Computed values

We ran PBEsol on brannerite-type ZnV2O6 (C2/m, #12) (+3% biaxial strain in the (010) plane) and found that its calculated band gap is 2.31 eV. Measurements on unstrained ZnV2O6 (C2/m) find a band gap of 2.09 eV (powder, diffuse reflectance).
When ScInS2 (P63/mmc, #194) (+1% biaxial strain in the (10-10) plane, other dimensions held) is calculated with HSE06, the calculated band gap is 1.01 eV.
We ran HSE06 on BiMoN3 (Ama2, #40) (-1% uniaxial strain along [100]) and found that its calculated band gap is 1.35 eV.
We ran HLE17 on PdFe8Pt (Cmmm, #65) and found that its calculated band gap is 0.00 eV.
When RbNaIrF6 (P312, #149) is calculated with r2SCAN, the calculated band gap is 0.54 eV.
When RbMgAuTe2 (I-4m2, #119) (on the lattice of RbMgAgTe2) is calculated with PBEsol, the calculated band gap is 0.81 eV.
When PdPtSi2 (P4mm, #99) is calculated with HSE06, the calculated band gap is 0.00 eV.
We ran GW (G₀W₀@r2SCAN) on Li2Ba2BiSb (Imma, #74) (-1% biaxial strain in the (001) plane) and found that its calculated band gap is 0.74 eV.
We ran OFR2 on Nb3PtO8 (Cm, #8) and found that its calculated band gap is 0.00 eV.
We ran HISS on Sr2WTiO6 (C2/m, #12) (-2.4% uniaxial strain along [100], other dimensions held) and found that its calculated band gap is 0.00 eV.
When ZrNiSi3 (Cmmm, #65) is calculated with optB86b-vdW, the calculated band gap is 0.00 eV.
We ran DD-r2SCANH on Rb2GeH5F (I4mm, #107) and found that its calculated band gap is 4.30 eV.
When Mg2CdZnTe4 (Cm, #8) (-0.5% uniaxial strain along [001]) is calculated with TPSSh, the calculated band gap is 2.21 eV.
When SnSSe (P63mc, #186) is calculated with TASK, the calculated band gap is 1.50 eV. When SnSSe (alloy, P-3m1) is measured, the band gap is 1.59 eV (nanostructure, diffuse reflectance).
When Nb4W2Si3Ge (Imma, #74) is calculated with r2SCAN, the calculated band gap is 0.00 eV.
When GeSnC (I-4m2, #119) is calculated with HLE17, the calculated band gap is 0.00 eV.
We ran B3PW91 on A-type Y2O3 (P-3m1, #164) (-3% uniaxial strain along [11-20]) and found that its calculated band gap is 6.10 eV. In the lab, unstrained Y2O3 (Ia-3) shows a band gap of 5.5 eV.
When Ba3SrNi4O8 (Imm2, #44) (-0.5% uniaxial strain along [001]) is calculated with PBEsol, the calculated band gap is 0.30 eV.
When ThCuNO (P4/nmm, #129) is calculated with sX-LDA, the calculated band gap is 1.18 eV.
When ZrTiS4 (P2/m, #10) (-1.5% biaxial strain in the (100) plane) is calculated with HSE06+D3, the calculated band gap is 0.85 eV.
We ran BLYP on BaFeRhO6 (P312, #149) (at 1.5 GPa) (remark: doubtful) and found that its calculated band gap is 0.00 eV.
We ran r2SCAN on Ir2HgGa (Pm-3m, #221) and found that its calculated band gap is 0.00 eV.
We ran evGW0@r2SCAN on C4H4Cl2 (P-1, #2) and found that its calculated band gap is 5.67 eV.
We ran HSE03 on Ag5Al2 (I4/mmm, #139) and found that its calculated band gap is 0.00 eV.
We ran HSE06 on Na2Ag2GeSn (P-6m2, #187) and found that its calculated band gap is 0.00 eV.
When CO2-III (Cmce) is calculated with rVV10, the calculated band gap is 6.24 eV.
We ran HSE06 on CaTl2Bi2 (I4/mmm, #139) and found that its calculated band gap is 0.00 eV.
We ran HSE06 on SrZrO3 (Pnma, #62) (+3% biaxial strain in the (100) plane, other dimensions held) and found that its calculated band gap is 5.02 eV.
We ran TASK on CaPb2Te3 (Immm, #71) and found that its calculated band gap is 2.04 eV.
We ran r2SCAN on MgCdZn2O4 (R3m, #160) (+1% biaxial strain in the (11-20) plane) and found that its calculated band gap is 0.74 eV.
We ran TPSSh on α-AgGaO2 (R-3m, #166) (+0.75% biaxial strain in the (0001) plane) and found that its calculated band gap is 1.47 eV. In experiments on unstrained AgGaO2 (3-layer polytype, R-3m), the band gap is 2.5 eV (powder, diffuse reflectance).
When K3Nb2S11 (C2/c) is calculated with AM05, the calculated band gap is 1.43 eV.